First-principles data

Task: estimate the r2SCAN result for hexagonal Ti₅Ga₄ (P6₃/mcm, no. 193) (+3% uniaxial strain along [0001]).
Answer: unit-cell parameter a 7.783 Å, c 5.561 Å, crystal density 5.899 g/cm3, average nearest-neighbor distance 2.652 Å, shortest Ga–neighbor distance in the first coordination shell 2.604 Å and distance from gallium to the furthest atom in its first coordination sphere 2.880 Å
When unstrained Ti5Ga4 (Ti5Ga4 type, P63/mcm) is measured, a = 7.861, c = 5.452 Å.

Task: estimate the PBEsol result for hexagonal MnTe (P6₃/mmc, no. 194) (+1.5% biaxial strain in the (11-20) plane).
Answer: unit-cell parameter a 4.023 Å, crystal density 6.915 g/cm3, average nearest-neighbor distance 2.791 Å, shortest Te–neighbor distance in the first coordination shell 2.791 Å, distance from tellurium to the furthest atom in its first coordination sphere 2.815 Å and out-of-plane strain normal to (112̄0) -0.999 %
In the lab, unstrained MnTe (NiAs type (B8), P63/mmc) shows a = 4.13, c = 6.71 Å. In the lab, unstrained MnTe (hexagonal, P63/mmc) shows a density of 6.2 g/cm³.

Task: estimate the r2SCAN+D3(BJ) result for monoclinic GaAlBN₃ (Cm, no. 8) (at 16 GPa).
Answer: unit-cell parameter a 10.15 Å, b 2.767 Å, c 8.394 Å, crystal density 4.828 g/cm3, average nearest-neighbor distance 1.673 Å and shortest N–neighbor distance in the first coordination shell 1.458 Å

Task: estimate the PBE result for monoclinic PtPd₂Ni₃Si₃ (Pm, no. 6) (+1% biaxial strain in the (001) plane).
Answer: unit-cell parameter a 6.349 Å, b 3.433 Å, c 6.267 Å, crystal density 9.289 g/cm3, average nearest-neighbor distance 2.359 Å and shortest Pd–neighbor distance in the first coordination shell 2.310 Å

Q: What does PBE give for rhombohedral Zn₅Sn (R32, no. 155) (at 5 GPa)?
A: The unit-cell parameter a is 4.559 Å, the c is 17.17 Å, the crystal density is 7.184 g/cm3, the average nearest-neighbor distance is 2.625 Å, the shortest Sn–neighbor distance in the first coordination shell is 2.725 Å and the distance from tin to the furthest atom in its first coordination sphere is 2.725 Å.

Task: estimate the PBE result for tetragonal WTiO₄ (I4̄m2, no. 119) (+2% biaxial strain in the (001) plane).
Answer: unit-cell parameter a 4.009 Å, c 8.639 Å, crystal density 7.073 g/cm3, average nearest-neighbor distance 2.007 Å, shortest W–neighbor distance in the first coordination shell 2.006 Å and distance from tungsten to the furthest atom in its first coordination sphere 2.035 Å

Q: What does PBEsol give for orthorhombic CdB₂CGe (Ima2, no. 46) (at 9 GPa)?
A: The unit-cell parameter a is 7.128 Å, the b is 6.424 Å, the c is 5.359 Å, the crystal density is 5.919 g/cm3 and the average nearest-neighbor distance is 1.800 Å.

Q: What does PBEsol give for α-LiBi (at 2 GPa)?
A: The unit-cell parameter a is 3.301 Å, the c is 4.039 Å, the crystal density is 8.145 g/cm3, the average nearest-neighbor distance is 3.087 Å, the shortest Li–neighbor distance in the first coordination shell is 3.087 Å and the distance from lithium to the furthest atom in its first coordination sphere is 3.301 Å.
Measurements on LiBi (tetragonal, P4/mmm) at ambient pressure find a density of 7.43 g/cm³ (X-ray). Measurements on LiBi (α, tetragonal, P4/mmm) at ambient pressure find a = 3.361, c = 4.247 Å.

Q: What does PBE give for TiMoN2 (P-6m2) (at 9 GPa)?
A: The unit-cell parameter a is 2.841 Å, the c is 5.536 Å, the crystal density is 7.376 g/cm3, the average nearest-neighbor distance is 2.138 Å, the shortest Mo–neighbor distance in the first coordination shell is 2.131 Å and the distance from molybdenum to the furthest atom in its first coordination sphere is 2.131 Å.

Task: estimate the rev-vdW-DF2 result for trigonal ordered GeS₀.₈Se₁.₂ (P3̄m1, no. 164) (+2.4% biaxial strain in the (0001) plane).
Answer: unit-cell parameter a 3.628 Å, c 29.04 Å, crystal density 4.842 g/cm3, average nearest-neighbor distance 2.547 Å, shortest S–neighbor distance in the first coordination shell 2.495 Å and distance from sulfur to the furthest atom in its first coordination sphere 2.504 Å

Task: estimate the PBE+U result for orthorhombic Sr₂VCrO₅ (Ima2, no. 46).
Answer: unit-cell parameter a 15.92 Å, b 5.738 Å and c 5.582 Å

Q: What does PBE give for Ta2MoOs (Fm-3m)?
A: The unit-cell parameter a is 6.408 Å, the crystal density is 16.36 g/cm3, the average nearest-neighbor distance is 2.775 Å, the shortest Mo–neighbor distance in the first coordination shell is 2.775 Å and the distance from molybdenum to the furthest atom in its first coordination sphere is 2.775 Å.

Q: What does PBEsol give for ilmenite-type CoMnO₃ (+1.5% uniaxial strain along [0001])?
A: The unit-cell parameter a is 4.791 Å, the c is 13.86 Å, the crystal density is 5.856 g/cm3, the average nearest-neighbor distance is 1.873 Å, the shortest O–neighbor distance in the first coordination shell is 1.858 Å and the distance from oxygen to the furthest atom in its first coordination sphere is 2.120 Å.
When unstrained CoMnO3 (ilmenite, R-3) is measured, a = 4.933, c = 13.71 Å (298 K).

Q: What does PBE give for orthorhombic CoNi₇Al₈ (Pmmm, no. 47) (+1% biaxial strain in the (001) plane)?
A: The unit-cell parameter a is 2.942 Å, the b is 5.788 Å, the c is 11.41 Å, the crystal density is 5.858 g/cm3, the average nearest-neighbor distance is 2.504 Å and the shortest Ni–neighbor distance in the first coordination shell is 2.504 Å.

Task: estimate the PBEsol result for monoclinic InGaScAlO₆ (Cm, no. 8) (-1.2% biaxial strain in the (001) plane).
Answer: unit-cell parameter a 12.69 Å, b 3.131 Å, c 5.974 Å, crystal density 5.036 g/cm3, average nearest-neighbor distance 1.863 Å and shortest O–neighbor distance in the first coordination shell 1.779 Å

Task: estimate the r2SCAN result for rhombohedral ordered In₁.₅Ga₀.₅S₃ (R3, no. 146) (-1.5% biaxial strain in the (0001) plane).
Answer: unit-cell parameter a 6.397 Å, c 17.66 Å, crystal density 4.827 g/cm3, average nearest-neighbor distance 2.486 Å, shortest In–neighbor distance in the first coordination shell 2.532 Å and distance from indium to the furthest atom in its first coordination sphere 2.722 Å

Task: estimate the PBE result for AuScGa2 (Fm-3m).
Answer: unit-cell parameter a 6.598 Å, crystal density 8.818 g/cm3 and average nearest-neighbor distance 2.857 Å

Task: estimate the PBEsol result for MgSc2S4 (Fd-3m).
Answer: unit-cell parameter a 10.58 Å, crystal density 2.717 g/cm3, average nearest-neighbor distance 2.474 Å, shortest Mg–neighbor distance in the first coordination shell 2.437 Å and distance from magnesium to the furthest atom in its first coordination sphere 2.437 Å
Experimentally, it has a = 10.627 Å (diffraction).

Q: What does PBEsol give for hexagonal Sc₂Ta₂Al₃ (P6/mmm, no. 191)?
A: The unit-cell parameter a is 5.230 Å, the c is 5.265 Å, the crystal density is 7.094 g/cm3, the average nearest-neighbor distance is 2.703 Å, the shortest Ta–neighbor distance in the first coordination shell is 2.517 Å and the distance from tantalum to the furthest atom in its first coordination sphere is 3.271 Å.

Task: estimate the rev-vdW-DF2 result for orthorhombic In₂B₃P₅ (Fmm2, no. 42) (at 0.5 GPa).
Answer: unit-cell parameter a 6.661 Å, b 17.95 Å, c 6.273 Å, crystal density 3.692 g/cm3, average nearest-neighbor distance 1.982 Å and mean distance between the P site and its first-shell neighbors 1.900 Å

Task: estimate the PBE+D3(BJ) result for monoclinic TiPtTe₄ (P2/m, no. 10).
Answer: unit-cell parameter a 5.821 Å, b 3.918 Å, c 6.697 Å, crystal density 8.191 g/cm3, average nearest-neighbor distance 2.723 Å and interaxial angle β in the conventional cell 90.58 degrees

Task: estimate the rVV10 result for WMoS2Te2 (P-6m2) (-0.8% biaxial strain in the (0001) plane).
Answer: unit-cell parameter a 3.371 Å, c 13.39 Å, crystal density 7.550 g/cm3, average nearest-neighbor distance 2.607 Å, shortest W–neighbor distance in the first coordination shell 2.741 Å and distance from tungsten to the furthest atom in its first coordination sphere 2.741 Å

Task: estimate the PBEsol result for tetragonal ScZnInC₂ (P4̄m2, no. 115).
Answer: unit-cell parameter a 3.765 Å, c 5.287 Å, crystal density 5.520 g/cm3 and average nearest-neighbor distance 2.242 Å

Task: estimate the PBEsol result for hexagonal TiRuAs (P6̄2m, no. 189) (at 2 GPa).
Answer: unit-cell parameter a 6.365 Å, c 3.732 Å, crystal density 8.518 g/cm3, average nearest-neighbor distance 2.512 Å and mean As-site bond distance (CN = 9) 2.567 Å